MnTaSe5 (P2_1/m, #11), under uniaxial strain of +1.5% in the [010] direction
functional: rVV10
remark: not the ground state
average volume per atom: 23 Å3/atom

Au5Mo3 (Pmm2, #25)
functional: r²SCAN
average volume per atom: 17 Å3/atom

NiVSrAs2 (I-4m2, #119)
functional: LDA
average volume per atom: 18 Å3/atom

Hf3Zr3VBi2 (P-62m)
functional: r²SCAN
average volume per atom: 22 Å3/atom

NiCo2Fe5 (Cmm2, #35)
functional: EAM (force field)
average volume per atom: 12 Å3/atom

Ni9Fe2Si (P4/mmm, #123)
functional: rVV10
average volume per atom: 11 Å3/atom

Fe3PtMn4 (Pmmm)
functional: GGA-PBEsol
average volume per atom: 11 Å3/atom

stannite Cu2ZnSiTe4 (I-42m), +1.5% biaxial strain in the (110) plane
functional: r²SCAN
average volume per atom: 27 Å3/atom

AlAuO2 (Pna2_1, #33)
functional: MACE-MPA-0 (machine-learned potential)
average volume per atom: 14 Å3/atom

Mg4SSe2Te (C222, #21), P-4m2-type ordering
functional: r²SCAN
average volume per atom: 27 Å3/atom

In4GaN4Bi (R3m, #160)
functional: SevenNet-0 (machine-learned potential)
average volume per atom: 19 Å3/atom

Ga2Fe3Mn3 (Pmmm, #47)
functional: MACE-MPA-0 (machine-learned potential)
average volume per atom: 13 Å3/atom

PdAu2In6 (C2/m), Immm order
functional: r²SCAN
average volume per atom: 23 Å3/atom

Pt5Yb (Cm, #8)
functional: r²SCAN
average volume per atom: 17 Å3/atom

CH7P7O4 (Pc, #7)
functional: r2SCAN+D3(BJ)
average volume per atom: 14 Å3/atom

vanadium aluminium carbide MAX phase
functional: PET-OMat-S (machine-learned potential)
average volume per atom: 12 Å3/atom

Sn4SSeTe2 (C2/m, #12)
functional: GGA-PBEsol
average volume per atom: 28 Å3/atom

Ni2Cu4SiGeO10 (Cm, #8), under uniaxial strain of +1.5% in the [001] direction
functional: PET-OMat-S (machine-learned potential)
average volume per atom: 12 Å3/atom

Ru3Cr (Pmmn, #59)
functional: GGA-PBEsol
average volume per atom: 13 Å3/atom

CdAu4Ca5 (P4/mmm, #123)
functional: r²SCAN
average volume per atom: 24 Å3/atom

In3GaN4 (R-3m), at 5 GPa
functional: PET-OMat-S+D3(BJ) (machine-learned potential)
average volume per atom: 12 Å3/atom

SiGeS4 (P-3m1, #164)
functional: LDA
average volume per atom: 18 Å3/atom

Cr4YCa3O12 (Pm, #6)
functional: PBE+U
average volume per atom: 11 Å3/atom

Al4NiPt4Ru (Amm2, #38)
functional: PET-OMat-S (machine-learned potential)
average volume per atom: 15 Å3/atom

MoPt3Si5 (P3m1)
functional: GGA-PBEsol
average volume per atom: 16 Å3/atom

Ca3SiO (Pnma, #62)
functional: PET-OMat-S (machine-learned potential)
average volume per atom: 21 Å3/atom
measured: volume = 20.98 Å³/atom (diffraction)

InB5N4P2 (P-6m2, #187)
functional: r2SCAN+rVV10
average volume per atom: 14 Å3/atom

CuAg (P4/mmm, #123), under uniaxial strain of +2% in the [100] direction
functional: r²SCAN
average volume per atom: 14 Å3/atom

In2SnGeGa2Se6 (Amm2), +1.5% biaxial strain in the (001) plane
functional: CHGNet 0.3.0 (machine-learned potential)
average volume per atom: 26 Å3/atom

Al3Ga2In2As7 (R3m, #160)
functional: GGA-PBEsol
average volume per atom: 24 Å3/atom

alpha-trilithium nitride, +1% (0001) biaxial strain
functional: LDA
average volume per atom: 11 Å3/atom
measured: unstrained Li3N (P6/mmm): volume = 11.36 Å³/atom (diffraction)

barium silicide (BaSi2) (P4_332, #212), -0.75% (001) biaxial strain
functional: r²SCAN
average volume per atom: 25 Å3/atom
measured: unstrained BaSi2 (P-3m1): volume = 25.20 Å³/atom (diffraction)